According to PET-OMAD-S (machine-learned potential), B2 WMo has an atomic volume of 15.5 Å³/atom.
At the DFT-PBEsol level, ZnBr3 (C2) shows an atomic volume of 32.7 Å³/atom.
According to DFT-r2SCAN, NaMgTlF4 (I4mm) has an atomic volume of 15.1 Å³/atom.
According to DFT-r2SCAN, MgSc<sub>2</sub>Ru (P4/mmm) has an atomic volume of 20.2 Å³/atom.
At the PET-OMat-S (machine-learned potential) level, Ti<sub>2</sub>AlN (R-3m) shows an atomic volume of 13.4 Å³/atom.
At the vdW-DF-cx level, AuGaTe<sub>2</sub> (P1) shows an atomic volume of 27.0 Å³/atom.
At the DFT-HSE06 level, AlB2-type MnB<sub>2</sub> (P6/mmm) shows an atomic volume of 8.3 Å³/atom. As measured, it has a volume of 7.93 Å³/atom (diffraction).
According to DFT-HSE06, Tl2SiSe3 (P-1) (-1.6% biaxial strain in the (001) plane) has an atomic volume of 30.7 Å³/atom.
According to DFT-HSE06, PtS (P42/m) (+1.5% biaxial strain in the (001) plane) has an atomic volume of 17.4 Å³/atom. Experimentally, unstrained PtS (P42/mmc) has a volume of 18.36 Å³/atom (diffraction).
According to DFT-r2SCAN, Be<sub>2</sub>Ge<sub>2</sub>P<sub>3</sub>Bi (C2) has an atomic volume of 19.7 Å³/atom.
At the DFT-PBEsol level, Au<sub>2</sub>CdSnS<sub>3</sub>Te (Cm) shows an atomic volume of 25.2 Å³/atom.
At the DFT-HSE06 level, KNi<sub>2</sub>Se<sub>2</sub> (I4/mmm) (at a pressure of 8 GPa) shows an atomic volume of 17.4 Å³/atom. In the lab, KNi2Se2 (I4/mmm) at ambient pressure shows a volume of 20.49 Å³/atom (300 K, diffraction).
At the DFT-PBEsol level, In4As2NP (Cm) shows an atomic volume of 23.8 Å³/atom.
According to DFT-HSE06, BaRuAs (P4/nmm) has an atomic volume of 28.8 Å³/atom.
At the TPSS level, NiAs-type TiS shows an atomic volume of 14.8 Å³/atom. In the lab, TiS (P63/mmc) shows a volume of 15.18 Å³/atom (diffraction).
At the PET-OMat-S (machine-learned potential) level, CuAu-ordered GaAlAs<sub>2</sub> (P-4m2) (biaxially strained by -2.25% in the (100) plane) shows an atomic volume of 22.9 Å³/atom.